Simulation summary

IrCo3La4Ge4 (No. 121) by DFT-HSE06 => magnetic moment 0.46 μB/atom
PtFeF6 (No. 148), on the lattice of CuPtF6 by r2SCAN+rVV10 => magnetic moment 0.50 μB/atom
ScTiMn4 (F-43m), -2% biaxial strain in the (111) plane by mBEEF (remark: doubtful) => magnetic moment 0.49 μB/atom
trimanganese silicide (No. 225) by HISS => magnetic moment 3.11 μB/atom
L12 trinickel aluminide, +1.6% biaxial strain in the (001) plane by optB86b-vdW+SOC => magnetic moment 0.16 μB/atom [measured: unstrained Ni3Al (L12, Pm-3m): saturation moment per atom 0.0575 μB]
CoNiTe2O2 (P4mm), +1.2% biaxial strain in the (001) plane by TASK => magnetic moment 0.58 μB/atom
Cu2SrF6 (No. 162), on the lattice of SrNi2F6 by r2SCAN+rVV10 => magnetic moment 0.22 μB/atom
MnSeF (P3m1), +1.5% shear strain between [11-20] and [1-100] by DFT (LDA) => magnetic moment 1.33 μB/atom
Hg2V (No. 139) by DFT-PBEsol => magnetic moment 0.00 μB/atom
Ni2PtCo2 (No. 12) by optB88-vdW => magnetic moment 1.00 μB/atom
Co4RhZr (No. 216) by r2SCAN+rVV10 => magnetic moment 1.18 μB/atom
VWS3Se (No. 156), +1.5% biaxial strain in the (0001) plane, other dimensions held by DFT (LDA) => magnetic moment 0.11 μB/atom
CrNiF6 (No. 148) by r2SCAN+SOC => magnetic moment 0.00 μB/atom
Rb2PdCuF6 (Fm-3m), on the lattice of Rb2PdAgF6 by r2SCAN+rVV10 => magnetic moment 0.10 μB/atom
HgMn3S3Te (No. 25), on the lattice of Mg3HgS3Te by DFT-HSE06 => magnetic moment 1.88 μB/atom
L10 FeNi (No. 123) by DFT-r2SCAN => magnetic moment 1.77 μB/atom [measured: FeNi (alloy, Fm-3m): saturation moment per atom 1.64 μB (magnetic induction)]
Ni5Fe (No. 65), on the lattice of PdNi5 by DFT-r2SCAN => magnetic moment 1.13 μB/atom
LiMgPdSn-type CoFeMnSi by DFT-HSE06 (remark: doubtful) => magnetic moment 1.00 μB/atom [measured: saturation moment per atom 0.925 μB (quaternary Heusler, Y-type (LiMgPdSn))]
NiLaO4 (No. 2) by TASK => magnetic moment 0.17 μB/atom
MnNi2Ga (Fm-3m) by N12 => magnetic moment 0.95 μB/atom [measured: saturation moment per atom 1.05 μB]
VKCl3 (No. 194) by WC (remark: not the ground state) => magnetic moment 0.60 μB/atom
Ru2TbB2 (No. 139), on the lattice of TbFe2B2 by DFT-r2SCAN (remark: doubtful: it relaxed to a cell whose proportions differ from the given one's by over 8%) => magnetic moment 1.24 μB/atom
Mn2Ge (P63/mmc), -1% biaxial strain in the (0001) plane by r2SCAN+rVV10 => magnetic moment 2.09 μB/atom
GdNaSe2 (No. 166) by HSE06+SOC => magnetic moment 1.74 μB/atom